Calculated properties

When Ga2Cu4Sc3 (space group C2/m, monoclinic) is calculated with r²SCAN, the atomic volume is 16.1 Å³ per atom.
We ran r2SCAN+rVV10 on SnK5As3 (space group P2_1/c, monoclinic) and found that its atomic volume is 31.7 Å³ per atom. Experiment gives it a volume of 32.29 Å³/atom (293 K, diffraction).
When ordered NaSe0.5S1.5 (space group P2_1/c, monoclinic) is calculated with r²SCAN, the atomic volume is 24.1 Å³ per atom.
We ran r2SCAN+U on Ti4MgO8 (space group F-43m, cubic) and found that its atomic volume is 11.7 Å³ per atom.
We ran r2SCAN+rVV10 on AgSm2CsS4 (space group Cmcm, orthorhombic) and found that its atomic volume is 26.2 Å³ per atom.
We ran r²SCAN on GaPt6Mn5 (space group Immm, orthorhombic) and found that its atomic volume is 14.7 Å³ per atom.
When CaY2VO6 (space group P1) is calculated with r2SCAN+U, the atomic volume is 13.0 Å³ per atom.
We ran r²SCAN on AuZr4C2Sb (space group P-6m2, hexagonal) and found that its atomic volume is 17.5 Å³ per atom.
We ran r2SCAN+rVV10 on Mg2Ca3Sb4 (space group C2/m, monoclinic) and found that its atomic volume is 28.7 Å³ per atom.
We ran r²SCAN on Ga5ZnAg4 (space group C2/m, monoclinic) and found that its atomic volume is 17.7 Å³ per atom.
We ran r2SCAN+rVV10 on GaIn4AgSe8 (space group P-42m, tetragonal) and found that its atomic volume is 27.7 Å³ per atom.
We ran r2SCAN+rVV10 on NpGdSe4 (space group Imm2, orthorhombic) and found that its atomic volume is 24.9 Å³ per atom.
We ran r2SCAN+U on V2BaF7 (space group P2_1/c, monoclinic) and found that its atomic volume is 13.6 Å³ per atom.
We ran r²SCAN on Ti6SiTe2 (space group P-62m, hexagonal) and found that its atomic volume is 17.8 Å³ per atom.
We ran r²SCAN on Mg3Sc9O2 (space group P-3m1, trigonal) and found that its atomic volume is 19.9 Å³ per atom.
When SnInCo (space group F-43m, cubic) is calculated with r²SCAN, the atomic volume is 19.4 Å³ per atom.
We ran r²SCAN on Ti6Sr2O11N2 (space group Cm, monoclinic) and found that its atomic volume is 12.5 Å³ per atom.
When CrPbRbF6 (space group P3, trigonal) is calculated with r2SCAN+U, the atomic volume is 15.3 Å³ per atom.
We ran r²SCAN on Ga2AgPd7 (space group I4/mmm, tetragonal) and found that its atomic volume is 16.0 Å³ per atom.
When Ga3Rh2Y3 (space group Cmcm, orthorhombic) is calculated with r²SCAN, the atomic volume is 20.4 Å³ per atom.
We ran r²SCAN on In6Tb11Ge4 (space group I4/mmm, tetragonal) and found that its atomic volume is 25.8 Å³ per atom.
When Pt5Pr (space group P6/mmm, hexagonal) is calculated with r²SCAN, the atomic volume is 18.5 Å³ per atom. In the lab, it shows a volume of 18.10 Å³/atom (diffraction).
We ran r²SCAN on Pt4Mn3Nb2 (space group C2/m, monoclinic) and found that its atomic volume is 15.3 Å³ per atom.
When Pd9SrGe3 (space group C2/m, monoclinic) is calculated with r²SCAN, the atomic volume is 16.4 Å³ per atom.
When SbXe2F9 (space group Cc, monoclinic) is calculated with r2SCAN+rVV10, the atomic volume is 17.8 Å³ per atom.
We ran r2SCAN+rVV10 on CeTbAgS4 (space group Imma) and found that its atomic volume is 25.4 Å³ per atom.
When Co3BiO8 (space group C2/m, monoclinic) is calculated with r2SCAN+U, the atomic volume is 11.7 Å³ per atom.
When PdGe14Si17 (space group Pm, monoclinic) is calculated with r²SCAN, the atomic volume is 21.1 Å³ per atom.
When V2Ir3Pt (space group Cmmm) is calculated with r²SCAN, the atomic volume is 14.0 Å³ per atom.
We ran r2SCAN+rVV10 on C17H18N2O2 (space group P-1) and found that its atomic volume is 8.8 Å³ per atom.
We ran r2SCAN+rVV10 on Hg3Cs2Se4 (space group Ibam, orthorhombic) and found that its atomic volume is 32.1 Å³ per atom.
We ran r²SCAN on CrAl2S4 (space group P-1, triclinic) and found that its atomic volume is 17.8 Å³ per atom.